First-principles data

crystal  symmetry  case  expt.  theory  remark  result
HfZr2TiN4  Pmm2  -1% biaxial strain in the (001) plane  -  r2SCAN  -  N(E) within ~0.2 eV of E_F 0.262 states/eV per atom; energy relative to the unstrained structure 4.473 meV per atom; mean biaxial stress (tension positive) -6.181 GPa
B1 AgCl  -  (111) in-plane biaxial strain of +0.8%  unstrained AgCl (Fm-3m): highest zone-centre phonon 119 cm⁻¹ (25 K, far-infrared reflection)  GFN1-xTB (tight binding)  without LO-TO splitting  ω_max(Γ) 128 cm-1
InGaP2  Pmn21  +4.5% shear strain between [001] and [100]  -  PBEsol  -  energy relative to the unstrained structure 4.621 meV per atom; shear stress 1.452 GPa
rock-salt CdS  Fm-3m  -  CdS (P63mc): Young's modulus 41 GPa (polycrystal, 298 K); CdS (hexagonal, P63mc): shear modulus 15 GPa (polycrystal, 293 K), Poisson's ratio 0.38 (polycrystal, 293 K)  PET-OMat-S (machine-learned potential)  -  G_VRH 32.66 GPa; aggregate Young's modulus Y (VRH) 84.11 GPa; C11 111.9 GPa; C12 43.00 GPa; C44 31.53 GPa; Poisson's ratio (Hill) 0.287
hexagonal VSeS  P-6m2  at the lattice parameters of WSeS  -  LDA  -  magnetization M 0.19 μB/atom
Sc3RuIr2P3  Amm2  +1% biaxial strain in the (010) plane  -  PBEsol  -  N(E) within ~0.2 eV of E_F 0.508 states/eV per atom; energy relative to the unstrained structure 3.255 meV per atom; mean biaxial stress (tension positive) 3.652 GPa
trigonal Cu3In5Al  P3m1  -  -  PW91  doubtful: it includes the strain energy of another functional's geometry  formation energy per atom 0.00 eV atom⁻¹
monoclinic Ba2ZrRuO6  C2/m  -  -  revTPSS  doubtful: it includes the strain energy of another functional's geometry  formation energy per atom -2.43 eV atom⁻¹